Simulation summary

PBE0@PBE predicts that Mg2GeSiN4 [P21] has a calculated VBM–CBM gap of 5.55 eV.
DFT-r2SCAN gives SnPbZrNbO6 [Imm2, No. 44] a calculated VBM–CBM gap of 0.00 eV.
r²SCAN+rVV10 gives SnO [Pmn21] a calculated VBM–CBM gap of 1.68 eV. Experimentally, SnO (P4/nmm) has a band gap of 0.7 eV.
vdW-DF predicts that ScAlGa2N4 [R3m, No. 160] (+0.8% biaxial strain in the (0001) plane) has a calculated VBM–CBM gap of 1.17 eV.
DFT (LDA) gives tetragonal SrRuO3 [I4/mcm, No. 140] (-1.2% uniaxial strain along [110]) a calculated VBM–CBM gap of 0.00 eV. In experiments on unstrained SrRuO3 (Pnma), the band gap is 0 eV (a metal, no gap).
SCAN gives NiAl [C2/m, No. 12] a calculated VBM–CBM gap of 0.00 eV. Experimentally, NiAl (CsCl structure, Pm-3m) has a band gap of 0 eV (metallic, no gap).
GW (G₀W₀@PBEsol) gives hexagonal GaP (+2.4% uniaxial strain along [11-20]) a calculated VBM–CBM gap of 1.72 eV. Experimentally, GaP (P63mc) has a band gap of 2.19 eV (nanostructure, film, 10 K, photoluminescence excitation).
DFT-r2SCAN predicts that ZnV2O6 [C2] (+2.25% biaxial strain in the (001) plane, other dimensions held) has a calculated VBM–CBM gap of 2.80 eV. Measurements on unstrained ZnV2O6 (C2/m) find a band gap of 2.09 eV (powder, diffuse reflectance).
DFT-r2SCAN predicts that Ti2N2O [Cmc21, No. 36] has a calculated VBM–CBM gap of 2.39 eV.
LDA (VWN) gives tetragonal BiOCl a calculated VBM–CBM gap of 2.52 eV. In the lab, BiOCl (P4/nmm) shows a band gap of 3.4 eV.
WC predicts that TaVC2 [P-6] has a calculated VBM–CBM gap of 0.00 eV.
r²SCAN+D3(BJ) gives Sc2AlGaSiO8 [Cm, No. 8] (+2% biaxial strain in the (010) plane, other dimensions held) a calculated VBM–CBM gap of 4.03 eV.
PW91 predicts that ordered In0.5Ga0.5P [P3m1, No. 156] has a calculated VBM–CBM gap of 0.40 eV. In the lab, In0.5Ga0.5P (phase not stated) shows a band gap of 1.83 eV (p-type layer in tandem cell).
DFT-PBEsol gives In2GaAlN4 [P3m1] a calculated VBM–CBM gap of 0.50 eV.
HSE06@PBE predicts that InGa4PAs4 [Cm, No. 8] has a calculated VBM–CBM gap of 0.81 eV.
WC gives an atomically thin sheet of ordered GeS0.5Se0.5 (-1% biaxial strain in its plane) a calculated VBM–CBM gap of 0.88 eV.